{"compound": "Nb3Te4", "space_group": "P63/m, #176", "system": "S_{Te} (6-fold site), substituted fraction x = 1/16", "method": "r2SCAN meta-GGA", "unit cell dimension a [Å]": 10.74, "c [Å]": 3.619, "mean distance between the dopant and its 6 nearest neighbours [Å]": 2.709, "change in cell volume per atom [%]": -2.493}
{"compound": "Bi3In13", "space_group": "Amm2, #38", "method": "DFT (PBEsol)", "unit cell dimension a [Å]": 9.458, "b-axis lattice constant [Å]": 9.074, "c [Å]": 10.02}
{"compound": "ThCs2Cl6", "space_group": "P-3m1, #164", "measured": "a = 7.59, c = 6.026 Å (K2GeF6 type)", "method": "r2SCAN meta-GGA", "unit cell dimension a [Å]": 7.649, "c [Å]": 6.090}
{"compound": "Al", "space_group": "P4132", "method": "r2SCAN meta-GGA", "unit cell dimension a [Å]": 6.901}
{"compound": "gamma′-PtFe3N", "measured": "a = 3.857 Å (perovskite-like, M on 1a corner site)", "method": "r2SCAN meta-GGA", "unit cell dimension a [Å]": 3.852, "ρ [g cm⁻³]": 10.94, "mean nearest-neighbour distance [Å]": 2.086, "average bond length from Pt to its 12 closest atoms [Å]": 2.724}
{"compound": "AuCoSr2N", "space_group": "P4/mmm, #123", "method": "r2SCAN meta-GGA", "unit cell dimension a [Å]": 5.401, "c [Å]": 3.522}
{"compound": "Pb6S5Te", "space_group": "C2/m, #12", "method": "HSE06 hybrid DFT", "unit cell dimension a [Å]": 7.413, "b-axis lattice constant [Å]": 12.91, "c [Å]": 7.429, "ρ [g cm⁻³]": 7.597, "mean nearest-neighbour distance [Å]": 2.956, "average bond length from Te to its 6 closest atoms [Å]": 3.164}
{"compound": "SrMgH4", "space_group": "Cmc21", "measured": "a = 3.966, b = 13.685, c = 5.575 Å (295 K, neutron powder diffraction, on the paper's own axes)", "method": "DFT (PBEsol)", "unit cell dimension a [Å]": 3.936, "b-axis lattice constant [Å]": 13.27, "c [Å]": 5.534}
{"compound": "ZrHf2GeO8", "space_group": "I-42m, #121", "method": "r2SCAN meta-GGA", "unit cell dimension a [Å]": 4.983, "c [Å]": 10.45}
{"compound": "Mo2STe3", "system": "sheet", "method": "r2SCAN meta-GGA", "unit cell dimension a [Å]": 3.461, "b-axis lattice constant [Å]": 5.980, "separation of the outermost nuclei along the surface normal [Å]": 3.727}
{"compound": "AuFr4Br3", "space_group": "Cmmm, #65", "method": "HSE06 hybrid DFT", "unit cell dimension a [Å]": 10.63, "b-axis lattice constant [Å]": 15.02, "c [Å]": 5.307}
{"compound": "Ga7P4As3", "space_group": "Cm", "system": "Si substituting for Ga (site 7 of 7), 1 in 14", "method": "r2SCAN meta-GGA", "unit cell dimension a [Å]": 16.87, "b-axis lattice constant [Å]": 3.976, "c [Å]": 9.538, "mean distance between the dopant and its 4 nearest neighbours [Å]": 2.313, "change in cell volume per atom [%]": -0.254}
{"compound": "Ag2BeSiSe4", "space_group": "I-4, #82", "system": "Mn_{Ag} (site 1 of 2), 10% Mn doping", "method": "r2SCAN meta-GGA", "unit cell dimension a [Å]": 5.876, "c [Å]": 10.33, "mean distance between the dopant and its 4 nearest neighbours [Å]": 2.528, "change in cell volume per atom [%]": -0.191}
{"compound": "Mg2CdHgSe4", "space_group": "I-42m", "system": "Te substituting for Se, 1 in 16", "method": "r2SCAN meta-GGA", "unit cell dimension a [Å]": 6.105, "c [Å]": 12.05, "mean distance between the dopant and its 4 nearest neighbours [Å]": 2.771, "change in cell volume per atom [%]": 1.417}
{"compound": "Cd3Zn5S5Se3", "space_group": "P1", "method": "HSE06 hybrid DFT", "unit cell dimension a [Å]": 27.27, "b-axis lattice constant [Å]": 3.998, "c [Å]": 7.004}
{"compound": "orthorhombic CdP2", "system": "Al_{P} (site 2 of 2), substituted fraction x = 1/16", "method": "r2SCAN meta-GGA", "unit cell dimension a [Å]": 10.01, "b-axis lattice constant [Å]": 5.433, "c [Å]": 5.207, "mean distance between the dopant and its 2 nearest neighbours [Å]": 2.291, "change in cell volume per atom [%]": 0.673}